Simulation summary

Mn$_{2}$Ga$_{3}$ intermetallic (space group No. 164) by LDA => volume per atom 13.9 Å³/atom
RhSn$_{2}$ intermetallic (space group No. 140) by r2SCAN => volume per atom 19.8 Å³/atom [lab value: volume = 19.25 Å³/atom (diffraction)]
AuSnBi intermetallic (space group No. 166) by HSE06+D3(BJ) => volume per atom 25.7 Å³/atom
Mg3Au2Hg2Sb4 (space group P-3m1) by r2SCAN => volume per atom 25.0 Å³/atom
Mn$_{2}$CoAl$_{3}$ intermetallic (space group No. 123) by LDA (remark: doubtful: it relaxed to a cell whose proportions differ from the given one's by over 8%) => volume per atom 11.7 Å³/atom
C$_{3}$H$_{5}$AuClN (space group No. 11), pressure: 2 GPa by HSE06+D3(BJ) => volume per atom 10.8 Å³/atom
Nb$_{5}$W$_{4}$Co intermetallic (space group No. 123), +3% equibiaxial strain in (100) by HSE06 (remark: not the ground state; doubtful) => volume per atom 16.8 Å³/atom
SrCaSn2O6 (space group P4/mmm) by AM05 => volume per atom 13.5 Å³/atom